We ran SCAN+rVV10 on GeSi5 (P3m1, trigonal) (-1.5% biaxial strain in the (0001) plane) and found that its strain energy is 6.973 meV per atom and its average of the two in-plane principal stresses (tension taken as positive) is -3.667 GPa.
When EuGe2-type BaSi2 (at 2 GPa) is calculated with DFT (LDA), the N(E) within ~0.2 eV of EF is 0.379 states/eV per atom.
We ran EAM (force field) on Fe2Co (Fd-3m, cubic) (on the lattice of Fe2Pd) (remark: without LO-TO splitting) and found that its maximum zone-center phonon frequency (no LO-TO splitting) is 457 1/cm.
We ran HSE06+D3 on Li2HfCl6 (R-3, rhombohedral) and found that its theoretical VBM–CBM gap is 5.6 eV.
We ran r²SCAN+SOC on BaCdIn3 (I-4m2) (+1% uniaxial strain along [100]) and found that its N(E) within ~0.2 eV of EF is 0.324 states/eV per atom.
We ran DFT-PBEsol on HfS (I41md) (remark: without LO-TO splitting) and found that its maximum zone-center phonon frequency (no LO-TO splitting) is 362 1/cm.
We ran DFT-PBEsol on ordered Ga0.5Al0.5N (P4/mmm, tetragonal) (-2% biaxial strain in the (100) plane) and found that its theoretical lowest direct bandgap is 2.142 eV.
We ran DFT-HSE06 on c-BP (-2.4% uniaxial strain along [001]) (remark: without LO-TO splitting) and found that its maximum zone-center phonon frequency (no LO-TO splitting) is 855 1/cm. Measurements on unstrained BP (zinc blende, F-43m) find a highest zone-centre phonon of 794 cm⁻¹ (300 K, Raman scattering).
When FrPtH (Cmcm, orthorhombic) is calculated with DFT-PBEsol, the Hill-averaged shear modulus GH is 8.44 GPa, the VRH Young's modulus is 22.86 GPa, the VRH Poisson's ratio is 0.355, the vL (polycrystal) is 2.046 km/s and the speed of sound (shear waves, polycrystal) is 0.971 km/s.
When ordered Hf0.5Zr0.5IrAs (P-4m2, tetragonal) is calculated with r²SCAN+D3(BJ), the energy relative to the composition-weighted average of ZrIrAs and HfIrAs in their F-43m forms is -0.461 meV per atom.
We ran optB88-vdW on Pd2CuAl3 (P4/mmm, tetragonal) and found that its N(E) within ~0.2 eV of EF is 0.285 states/eV per atom.
We ran DFT-PBEsol on Ag2GeS2Te (Cmc21, orthorhombic) (+4.5% shear strain between [010] and [001]) and found that its strain energy is 2.238 meV per atom and its shear component of the stress tensor is 0.653 GPa.
We ran HSE06+D3 on F (Cmce, orthorhombic) (at 2 GPa) and found that its theoretical VBM–CBM gap is 6.4 eV.
When RbCdInBr6 (P312, trigonal) (on the lattice of RbCdInCl6) is calculated with DFT-PBEsol, the theoretical lowest direct bandgap is 2.773 eV.
We ran N12 on RhTeS2 (C2/m, monoclinic) (remark: without LO-TO splitting) and found that its maximum zone-center phonon frequency (no LO-TO splitting) is 356 1/cm.
We ran DFT-HSE06 on WPtNi (I4mm, tetragonal) and found that its theoretical VBM–CBM gap is 0.0 eV.
When ordered PbS0.25Se0.5Te0.25 (R3m, rhombohedral) (at 3 GPa) is calculated with DFT-HSE06, the lowest optical phonon frequency at Γ (imaginary shown as negative) is 39.35 1/cm.
We ran r²SCAN+D4 on CsNa2BiBr6 (R3, rhombohedral) (+2.4% biaxial strain in the (0001) plane) (remark: without LO-TO splitting) and found that its maximum zone-center phonon frequency (no LO-TO splitting) is 166 1/cm.
We ran GFN1-xTB (tight binding) on NiCo3Si4 (R3, rhombohedral) and found that its volume is 12 Å3/atom.
We ran DFT-r2SCAN on Ta2CuRuNi2Ga2 (C222, orthorhombic) (on the lattice of V2CuRuNi2Ga2) and found that its lowest optical phonon frequency at Γ (imaginary shown as negative) is 63.85 1/cm.
When Zr2InN (P63/mmc) (+1.5% biaxial strain in the (0001) plane, other dimensions held) is calculated with PET-OMat-S (machine-learned potential), the strain energy is 7.059 meV per atom and the average of the two in-plane principal stresses (tension taken as positive) is 4.068 GPa.
When Mg4CdZnO6 (C2/m, monoclinic) is calculated with DFT-PBEsol, the harmonic mean of the directional hole effective masses is 1.018 m_0, the Hill-averaged shear modulus GH is 84.36 GPa, the VRH Young's modulus is 214.7 GPa, the VRH Poisson's ratio is 0.272 and the vL (polycrystal) is 7.263 km/s.
When DyMn2GeSi (I4mm, tetragonal) is calculated with SevenNet-0 (machine-learned potential), the volume is 16 Å3/atom.
When ordered PbSnSeS0.5Te0.5 (Cm, monoclinic) (+2% biaxial strain in the (001) plane) is calculated with DFT-r2SCAN, the theoretical VBM–CBM gap is 0.4 eV.